Within r2SCAN, Al5InP3Sb3 (P3m1) is found to have a lattice constant a of 4.151 angstrom, a c of 20.57 angstrom, a calculated density of 3.830 g/cm3 and an avg. NN distance rNN of 2.488 angstrom. PdPtRuW (Pmmm) was studied in PET-MAD-S 1.6 (machine-learned potential), where its minimum optical phonon frequency ω_min at the Γ point (imaginary modes negative) equals 86.10 1/cm. Within LDA, AlHf2 (I4/mmm) is found to have a minimum optical phonon frequency ω_min at the Γ point (imaginary modes negative) of 127.0 1/cm. Ag2B2SeTe3 (C2) (+3% (001) biaxial strain) was studied in PBEsol, where its minimum optical phonon frequency ω_min at the Γ point (imaginary modes negative) equals 30.45 1/cm. MgSTe2Zn2 (Imm2) was studied in r2SCAN, where its maximum zone-centre vibrational frequency of the computational cell equals 327.8 1/cm. Within PBEsol, RuNiMgGa (F-43m) is found to have an intrinsic resistivity at 300 K of 5.7 μΩ cm. Within PET-OMat-S+D3(BJ) (machine-learned potential), BeZnS2 (Pmn21) is found to have a minimum optical phonon frequency ω_min at the Γ point (imaginary modes negative) of 83.27 1/cm. Ge2PbSi5 (R3m) was studied in SevenNet-l3i5 (machine-learned potential), where its formation energy per atom equals 0.20 eV per atom. L21 AlCo2Fe (-0.75% [111] uniaxial strain) was studied in r2SCAN (remark: without LO-TO splitting), where its highest phonon wavenumber at q = 0 (without LO–TO splitting) equals 372 1/cm. Within SevenNet-0 (machine-learned potential), AuBaSn (P-6m2) (remark: without LO-TO splitting) is found to have a highest phonon wavenumber at q = 0 (without LO–TO splitting) of 127 1/cm. Al5N4P (I-4m2) was studied in HSE06, where its minimum optical phonon frequency ω_min at the Γ point (imaginary modes negative) equals 139.5 1/cm. Within r2SCAN+SOC, Mg3Si2 (P4/mbm) is found to have a DOS within ~0.2 eV of EF of 0.249 states/eV per atom. HfTi2Zn (P4/mmm) was studied in TM (remark: doubtful), where its mean Fermi velocity ⟨vF⟩ equals 1.958 10⁵ m/s. Within r2SCAN, Cd2Te3Zn (Cmc21) is found to have an average electron effective mass of 0.10 mₑ. NbSi2Ta3 (Fmm2) was studied in HSE06, where its mean atomic volume equals 16.0 Å³/atom. indium monosulfide (InS) (Pnnm) (-1.2% (100) biaxial strain) was studied in r2SCAN, where its lattice constant a equals 4.833 angstrom, its lattice parameter b equals 10.52 angstrom, its c equals 3.914 angstrom, its calculated density equals 4.900 g/cm3, its avg. NN distance rNN equals 2.519 angstrom and its minimum first-shell coordination distance d_min of S equals 2.519 angstrom. In experiments on InS (orthorhombic, Pnnm), a = 4.451, b = 10.65, c = 3.946 Å (single crystal, 275 K, single-crystal X-ray diffraction, on the paper's own axes). In experiments on unstrained InS (orthorhombic, Pnnm), the density is 5.2 g/cm³ (298 K). Within HSE06, AlInSb2 (P-4m2) (-0.8% (001) biaxial strain) is found to have a theoretical VBM–CBM gap of 1.18 eV. Within GW (G₀W₀@r2SCAN), gallium(II) selenide (GaSe) (P63/mmc) (cell parameters taken from GaS) is found to have a theoretical minimum direct band gap of 3.070 eV. Measurements on unstrained GaSe (P63/mmc) find a smallest direct gap of 1.97 eV (powder, diffuse reflectance). lithium niobite (LiNbO2) (R3m) was studied in PBEsol (remark: without LO-TO splitting), where its highest phonon wavenumber at q = 0 (without LO–TO splitting) equals 632 1/cm. Within CHGNet 0.3.0 (machine-learned potential), FeO3Sc (R-3c) is found to have a mean atomic volume of 11.0 Å³/atom. Within PET-OMAD-S (machine-learned potential), Ba4Zn (I4/mmm) is found to have a modulus of rigidity (Hill average) of 8.56 GPa, a modulus of elasticity (Hill average) of 20.01 GPa, a C11 of 26.79 GPa, a C12 of 1.22 GPa, a C13 of 4.90 GPa and a C33 of 16.08 GPa. Within mBEEF, Al3NAs2 (I-4m2) (-0.75% uniaxial strain along [110]) is found to have a strain-induced change in total energy of 0.420 meV atom⁻¹ and an applied uniaxial stress (σ > 0 for tension) of -0.977 GPa. Within r2SCAN, Cu2GaIr (P4/mmm) is found to have a formation energy per atom of -0.21 eV per atom. Li6YLuAs4 (C2/m) (+1% biaxial strain in the (100) plane) was studied in HSE06 (remark: without LO-TO splitting), where its highest phonon wavenumber at q = 0 (without LO–TO splitting) equals 456 1/cm. Pt2Ge2TeS (P21) (at 20 GPa) was studied in r2SCAN, where its lattice constant a equals 5.888 angstrom, its lattice parameter b equals 5.886 angstrom, its c equals 5.895 angstrom, its calculated density equals 11.31 g/cm3, its avg. NN distance rNN equals 2.388 angstrom and its minimum first-shell coordination distance d_min of Te equals 2.506 angstrom. Within revPBE0, GeSi3 (P-4m2) is found to have a theoretical minimum direct band gap of 1.932 eV. As4SbSc5 (Immm) was studied in PBEsol, where its θD^el equals 379.2 K. Within GLLB-SC, B5N4P (I-4) (remark: doubtful) is found to have an average electron effective mass of 0.38 mₑ. Within HSE06+D3(BJ), vanadium disulfide (VS2) (P63mc) (remark: doubtful) is found to have a mean atomic volume of 16.8 Å³/atom. Within r2SCAN, Hg2Se3TeZn2 (C2) is found to have a minimum optical phonon frequency ω_min at the Γ point (imaginary modes negative) of 26.03 1/cm. AsGaInSb (P4/nmm) was studied in GAM, where its mean atomic volume equals 28.2 Å³/atom. N3SrTi2 (Immm) was studied in TM, where its theoretical VBM–CBM gap equals 0.00 eV.